A 2D sheet of WSe2 (bilayer, 180° twist, Se on top of W) was studied in HSE06, where its calculated energy band gap equals 1.92 eV.

Within HSE06, a 2D sheet of PtSSe (bilayer, parallel stacking, S over S) is found to have a calculated energy band gap of 0.93 eV.

AlInMnNi (space group P4/mmm) (superlattice, 2/2 stacking) was studied in PBE, where its calculated energy band gap equals 0.00 eV.

Within HSE06@PBE, a sheet of PtO2 (two layers, parallel, O over a deeper O) is found to have a calculated energy band gap of 3.00 eV.

Y2PtAuZn2 (space group P4mm) (superlattice, 2/2 stacking) was studied in PBEsol, where its calculated energy band gap equals 0.00 eV.

A 2D sheet of Sb2SeTe2 (bilayer, 180° twist, Se on top of Sb) was studied in LDA, where its calculated energy band gap equals 0.36 eV.

A 2D sheet of SnS2 (bilayer, 180° twist, S on top of Sn) was studied in HSE06@PBE, where its calculated energy band gap equals 2.22 eV.

A 2D sheet of SnO2 (bilayer, one layer rotated by 180°, O directly above O) was studied in PBE+D3(BJ), where its calculated energy band gap equals 2.38 eV.

ordered RuGe0.5Si0.5 (space group P2_1) was studied in HSE06, where its calculated energy band gap equals 0.62 eV. In the lab, RuGe0.5Si0.5 (alloy, P213) shows a band gap of 0.2 eV (electrical transport).

SrLaGe4 (space group P6/mmm) (superlattice, 2/2 stacking) was studied in r2SCAN, where its calculated energy band gap equals 0.00 eV.

Within HSEsol, Ga2AlAs2Sb (space group Imm2) is found to have a calculated energy band gap of 0.95 eV.

A 2D sheet of InS (2L, θ = 180°, S-over-hollow registry) was studied in revPBE+D3(BJ), where its calculated energy band gap equals 1.38 eV.

Within PBEsol, TaTiRu2Rh2Co2 (space group Pmmm) (1 + 1 superlattice) is found to have a calculated energy band gap of 0.00 eV.

Within r2SCAN+rVV10, a 2D sheet of ordered In0.5Ga0.5Se (bilayer, 180° twist, Se on top of In) is found to have a calculated energy band gap of 1.43 eV.

Within LDA, a 2D sheet of Bi2SeTe2 (two monolayers in the same orientation, tellurium above selenium) is found to have a calculated energy band gap of 0.38 eV.

GaAlO3 (space group Cm) was studied in PBEsol, where its calculated energy band gap equals 3.24 eV. As measured, GaAlO3 (alloy, R-3c) has a band gap of 6.45 eV (film, XPS energy-loss onset).

alpha-CsSnI3 (space group Pm-3m) was studied in revPBE+D3(BJ), where its calculated energy band gap equals 0.53 eV.

FeCo3 (space group Pmm2) was studied in PBEsol, where its calculated energy band gap equals 0.00 eV.

Within LDA (VWN), a 2D sheet of TaS2 (two monolayers in the same orientation, sulfur above tantalum) is found to have a calculated energy band gap of 0.00 eV.

Within GW (G0W0 from PBE), TaO2F (space group P4/mmm) is found to have a calculated energy band gap of 2.91 eV. Experiment gives TaO2F (perovskite-type with empty A site, Pm-3m) a band gap of 4.1 eV (powder, diffuse reflectance).

Within HSE06, CsNaTe (space group P4/nmm) is found to have a calculated energy band gap of 2.74 eV.

A sheet of BiSbSTe2 (two layers, turned 180°, Te over Te) was studied in PBE+D3(BJ), where its calculated energy band gap equals 0.50 eV.

In6N2P2SbAs (space group P3m1) (2 + 2 superlattice) was studied in PBE+D3(BJ), where its calculated energy band gap equals 0.00 eV.

Within PBE, ordered Ba0.5Sr0.5HfO3 (space group P4/mmm) is found to have a calculated energy band gap of 3.63 eV.